tetragonal Ag$_{2}$FCl (#123)
functional: MS2
harmonic mean of the directional hole effective masses: 0.607 m_e

rhombohedral ordered Sn$_{0.5}$Ge$_{0.25}$Si$_{0.25}$ (#160), at a pressure of 0.5 GPa
functional: PBEsol
(V − V$_{0}$)/V$_{0}$: -0.865 %

ScZnAlO4 (R3m), +2% biaxial strain in the (0001) plane, other dimensions held
functional: PBEsol
ΔE vs. the undeformed cell: 10.20 meV/atom
⟨σ$_{∥}$⟩ (tension positive): 7.632 GPa

tetragonal ordered Sc$_{0.8}$In$_{0.2}$N (#87)
functional: optB88-vdW
harmonic mean of the directional hole effective masses: 0.446 m_e

RuSe2 (Pa-3), at 6 GPa
functional: MACE-MPA-0 (machine-learned potential)
atomic volume: 18 A^3/atom
expt.: RuSe2 (Pa-3) at ambient pressure: volume = 17.41 Å³/atom (diffraction)

tetragonal NbTiSr$_{2}$O$_{6}$ (#123)
functional: SevenNet-0 (machine-learned potential)
atomic volume: 13 A^3/atom

tetragonal Sn$_{4}$Ag$_{3}$ (#139)
functional: PBEsol
atomic volume: 22 A^3/atom

NbNBr (Cmmm)
functional: PET-OMat-S (machine-learned potential)
atomic volume: 18 A^3/atom

trigonal ZrTa$_{2}$C$_{3}$ (#164)
functional: PBE
density of states within about 0.2 eV of the Fermi energy: 0.299 states/eV per atom

Sr2HgB2O6 (R-3m), -3% biaxial strain in the (0001) plane, other dimensions held
functional: HSE06@PBE
calculated VBM–CBM gap: 3.2 eV

ZrHfC2 (P4/mmm)
functional: r2SCAN
bulk modulus B$_{0}$: 238 GPa

trigonal Ge$_{2}$As$_{2}$Te$_{5}$ (#164), under biaxial strain of +2.4% in the (0001) plane
functional: LDA
atomic volume: 27 A^3/atom

orthorhombic W$_{3}$TaSi$_{8}$ (#65)
functional: PBEsol
atomic volume: 14 A^3/atom

monoclinic ordered Rb$_{0.5}$K$_{0.5}$H$_{2}$N (#6), +0.75% [100] uniaxial strain
functional: HSE06
calculated VBM–CBM gap: 3.7 eV

orthorhombic ordered Sb$_{2}$Se$_{1.5}$S$_{1.5}$ (#31), under biaxial strain of -1.6% in the (010) plane
functional: LDA
atomic volume: 24 A^3/atom

cubic Al$_{4}$P$_{3}$N (#215)
functional: PBEsol
calculated minimum vertical band gap: 0.523 eV